[DFT-PBEsol] trigonal ZrTaAlC in P-3m1: DOS near EF (about ±0.4 eV) = 0.359 states/eV per atom
[rev-vdW-DF2] Ta4Nb4C7P in Imm2: DOS near EF (about ±0.4 eV) = 0.687 states/eV per atom
[DFT-PBEsol] CoNiPt2 in I4/mmm: magnetic moment per atom = 0.81 Bohr magnetons per atom
[DFT-HSE06] InGaSe2, point defect Pb(In) in a sheet, 1 in 9: calculated maximum bandgap in the neighbourhood of the Fermi energy = 1.122 eV, calculated HOMO-LUMO gap = 0.380 eV, largest local spin magnetic moment μ_spin = 0.199 μ_B
[DFT-PBEsol] cubic Nd3InN in Pm-3m: magnetic moment per atom = 2.13 Bohr magnetons per atom
[DFT-PBE] monoclinic PtNiGe2 in P2_1/c (remark: doubtful: it includes the strain energy of another functional's geometry): enthalpy of formation = -0.33 eV atom⁻¹
[RPBE] monoclinic gallium niobate (GaNbO4) in C2/m, (100) face, 11.9 Å film: CBM depth below vacuum = 4.23 eV
[vdW-DF2] thortveitite-type In2Ge2O7 in C2/m, (110) surface, 15.7 Å film: ionization potential (IP) = 7.55 eV
[MACE-MPA-0 (machine-learned potential)] orthorhombic Ga2PAs in Pmn2_1: volume per atom = 22.2 Å³ per atom
[DFT-r2SCAN] L12 PtNi3 in Pm-3m, (111) surface, 10.6 Å film (remark: doubtful): DOS near EF (about ±0.2 eV) = 0.921 states/eV per atom
[WC] TaP in P-6m2, (11-20) surface, 6.6 Å film (remark: doubtful): DOS near EF (about ±0.2 eV) = 0.505 states/eV per atom
[DFT-PBEsol] chalcopyrite BeSiAs2(110), 15.1 Å film: CBM depth below vacuum = 4.84 eV
[DFT-r2SCAN] monoclinic Ga4AlP4As in Cm, neutral point defect V(Ga) (site 3 of 4), 30-atom cell, from the pure elements: E_form = 4.93 eV
[DFT-PBE] tetrataenite (NiFe), (101) face, 16.5 Å film: avg. NN distance rNN = 2.492 Å, vertical distance between the film's topmost and bottommost nuclei = 14.35 Å, smallest interatomic separation = 2.474 Å
[DFT-PBE] SrCaSi in Pnma, (001) surface, 9.1 Å film: surface energy γ = 0.62 J/m²
[PBE0@PBE] orthorhombic MgGeO2(001) in Pnma, 5.0 Å film: calculated minimum direct energy gap = 5.348 eV
[DFT-PBEsol] MnP-type nickel monosilicide(100) in Pnma, 5.1 Å film: avg. NN distance rNN = 2.256 Å, vertical distance between the film's topmost and bottommost nuclei = 4.096 Å, smallest interatomic separation = 2.242 Å
[PET-OMAD-S (machine-learned potential)] YCI in C2/m, sheet, 1 layer (remark: doubtful: it includes the strain energy of another functional's geometry): enthalpy of formation = -0.99 eV atom⁻¹
[SevenNet-l3i5 (machine-learned potential)] rhombohedral scandium aluminate (ScAlO3) in R32: volume per atom = 10.3 Å³ per atom [observed: ScAlO3 (Pnma): volume 9.30 Å³/atom (diffraction)]
[DFT-PBEsol] AgCuIn4 in I422, (100) surface, 10.2 Å film: avg. NN distance rNN = 2.720 Å, vertical distance between the film's topmost and bottommost nuclei = 8.711 Å, smallest interatomic separation = 2.673 Å
[DFT-PBEsol] tetragonal PbSnSe2(100) in P4/nmm, 4.3 Å film: CBM depth below vacuum = 3.37 eV
[DFT-HSE06] FeSi-type ruthenium monosilicide in P2_13 (remark: doubtful: the step to a band edge, which was taken from another method's bands, may not hold here): calculated minimum direct energy gap = 0.750 eV [observed: band gap 0.26 eV (electrical transport)]
[DFT-r2SCAN] alpha-quartz silicon dioxide(0001) in P3_221, 9.1 Å film: ionization potential (IP) = 8.74 eV [observed: SiO2 (amorphous): ionisation energy 9.4 eV]
[DFT-r2SCAN] AlBAsSb in R3m: DOS near EF (about ±0.4 eV) = 0.137 states/eV per atom
[DFT-PBE] AlB2-type magnesium diboride in P6/mmm, neutral point defect V(B), 24-atom cell: DOS near EF (about ±0.4 eV) = 0.193 states/eV per atom
[DFT-PBE] 1T-hafnium diselenide in P-3m1, 2D form, 3 layers: ionization potential (IP) = 5.43 eV
[DFT-PBEsol] monoclinic Sn4S5Te2Se in Cm: volume per atom = 25.9 Å³ per atom
[MACE-MPA-0+D3(BJ) (machine-learned potential)] monoclinic Al3PAsSb in Cm: enthalpy of formation = -0.34 eV atom⁻¹
[DFT-HSE06] monoclinic Ti2N2O in Cc, point defect C(N) (site 1 of 2), 25% C: calculated maximum bandgap in the neighbourhood of the Fermi energy = 1.063 eV, calculated HOMO-LUMO gap = 1.063 eV, total spin moment ms of the cell = 1 μ_B, largest local spin magnetic moment μ_spin = 0.316 μ_B
[PBE0@PBE] zinc-blende GaSb in F-43m, (110) surface, 8.6 Å film: CBM depth below vacuum = 3.37 eV [observed: electron affinity 4.06 eV (single crystal, (110) face, photoelectric threshold minus gap)]
[DFT-r2SCAN] tetragonal CuAgGa2Se4 in I-4, point defect Pd(Cu), 1 in 4: total spin moment ms of the cell = 1 μ_B, largest local spin magnetic moment μ_spin = 0.519 μ_B
[DFT-PBEsol] CrGe2Se3 in Immm: magnetic moment per atom = 0.67 Bohr magnetons per atom